{"formula": "Li₂ThN₂", "sg": "P-3", "case": "P = 9 GPa", "expt.": "Li2ThN2 (P-3) at ambient pressure: volume = 13.11 Å³/atom (diffraction)", "xc": "r2SCAN", "volume [Å³/atom]": 12.2}
{"formula": "half-Heusler LiMgAs", "xc": "MS2", "volume [Å³/atom]": 19.5}
{"formula": "NiAgCu₂", "sg": "R3m", "xc": "MACE-MPA-0 (machine-learned potential)", "energy of formation [eV/atom]": 0.15}
{"formula": "wurtzite InN", "case": "uniaxial strain ∥ [1-100]: -0.75%", "xc": "r2SCAN", "lowest optical phonon at the zone centre (negative if imaginary) [cm⁻¹]": 85.98}